Crystal; Space group; Case; Method; Result; expt.
K2NiF4-type Ba2ZrS4; -; -; DFT (PBEsol); atomic volume 27.2 Å^3/atom; -
YPd3Ge; #99; +1% biaxial strain in the (001) plane; DFT (PBEsol); "lattice parameter a 4.035 Å; cell parameter along the c axis 5.514 Å; theoretical density 8.893 g/cm3; mean nearest-neighbour distance 2.507 Å; shortest Y nearest-neighbour distance 2.963 Å; d_max from Y to its first coordination shell 3.548 Å"; -
wurtzite aluminum antimonide; #186; -0.75% biaxial strain in the (0001) plane; DFT (PBEsol); atomic volume 29.0 Å^3/atom; unstrained AlSb (F-43m): volume = 28.86 Å³/atom (diffraction)
Zr2CN; #166; -1.5% uniaxial strain along [11-20]; DFT-LDA; "density of states within about 0.2 eV of the Fermi energy 0.251 states/eV per atom; ⟨v_F⟩ 8.250 10⁵ m/s"; -